Computed values

| Formula | Space group | System | Functional | Remark | Result | measured |
|---|---|---|---|---|---|---|
| monoclinic BaSr2TeS2 | Cc, #9 | - | PBEsol | doubtful | mean electron effective mass 0.40 electron masses | - |
| IrGe | P63/mmc | - | PET-MAD-S 1.6 (machine-learned potential) | - | elastic constant C44 127.6 GPa; highest zone-centre vibration of the computed cell 243.0 cm⁻¹; Poisson's ratio (Hill average) 0.305; longitudinal speed of sound in a polycrystal 4.766 km/s; transverse speed of sound in a polycrystal 2.524 km/s; elastic Debye temperature 332.2 K | IrGe (orthorhombic MnP-type, Pnma): Debye temperature = 158 K (ceramic, calorimetric, low-temperature specific heat fit below 6 K) |
| rhombohedral ZnInAsS | R3m, #160 | - | SevenNet-0 (machine-learned potential) | - | volume 25.4 Å³ per atom | - |
| YbPtSb | F-43m | - | r2SCAN | - | elastic constant C11 151.0 GPa; elastic constant C12 67.21 GPa | - |
| hexagonal FeCoPt2Ni2 | P-6m2, #187 | superlattice with 1/1 periodicity | PBEsol+DMFT | - | largest lasting moment of a d shell in the paramagnet 2.653 μB; largest instantaneous moment of a d shell 2.844 μB | - |
| CrMoAs4 | P-6m2 | 1 + 1 superlattice | r2SCAN | - | volume 18.2 Å³ per atom | - |
| tetragonal Cu2PdAuSn2 | P4/nmm, #129 | superlattice with 2/2 periodicity | r2SCAN | - | density of states within about 0.4 eV of the Fermi level 0.322 states/eV per atom | - |
| hexagonal ReTe2 | P63/mmc, #194 | - | rev-vdW-DF2 | - | volume 26.1 Å³ per atom | - |